Computed values

* CaMg$_2$Rh$_3$O$_8$ (#160): r2SCAN average volume per atom 11.7 Å³ per atom
* TlMnPuBr$_6$ (#163): r2SCAN+U+rVV10 average volume per atom 34.5 Å³ per atom
* ThHg$_2$ (#194): r2SCAN average volume per atom 25.9 Å³ per atom; vs measured: volume = 25.12 Å³/atom (diffraction)
* La$_3$YSc$_3$Se$_8$ (#166): r2SCAN+rVV10 average volume per atom 25.2 Å³ per atom
* BaCuAl (Pnma): r2SCAN average volume per atom 24.3 Å³ per atom
* Zr$_3$Zn (#123): r2SCAN average volume per atom 21.0 Å³ per atom
* InSn$_4$Bi (#12): r2SCAN average volume per atom 28.4 Å³ per atom
* Ti$_3$Mn$_2$Au (#123): r2SCAN average volume per atom 15.4 Å³ per atom
* Ba$_5$Ag$_2$Ga (#140): r2SCAN average volume per atom 40.5 Å³ per atom
* Mn$_2$Cu$_3$Au$_4$ (#12): r2SCAN average volume per atom 15.0 Å³ per atom
* Mn3Cr2O8 (C2/m): r2SCAN+U average volume per atom 10.5 Å³ per atom
* Au$_6$Sn$_2$Bi (#15): r2SCAN average volume per atom 22.1 Å³ per atom
* HfZrCu2Si4 (P4mm): r2SCAN average volume per atom 15.3 Å³ per atom
* Mg$_3$Si$_2$As$_4$ (#15): r2SCAN average volume per atom 20.5 Å³ per atom
* Cu$_3$Cr$_4$Ti$_2$Se$_{12}$ (#15): r2SCAN average volume per atom 20.3 Å³ per atom
* C$_{12}$H$_{11}$ClN$_2$O$_8$ (#15): r2SCAN+rVV10 average volume per atom 9.8 Å³ per atom
* Bi$_2$CuNbO$_6$ (#14): r2SCAN average volume per atom 13.9 Å³ per atom
* C$_8$H$_6$AgF$_6$N$_4$P (#43): r2SCAN+rVV10 average volume per atom 10.8 Å³ per atom
* ScMg7 (I4/mmm): r2SCAN average volume per atom 22.7 Å³ per atom
* BaAu$_2$BiP (#11): r2SCAN+rVV10 average volume per atom 25.9 Å³ per atom
* MnAu$_4$ (#71): r2SCAN average volume per atom 17.2 Å³ per atom
* La$_6$CoCl$_{11}$ (#86): r2SCAN+rVV10 average volume per atom 25.6 Å³ per atom
* KCuInCl$_6$ (#5): r2SCAN+U+rVV10 average volume per atom 26.8 Å³ per atom
* Ni2Pt (P1): r2SCAN average volume per atom 12.4 Å³ per atom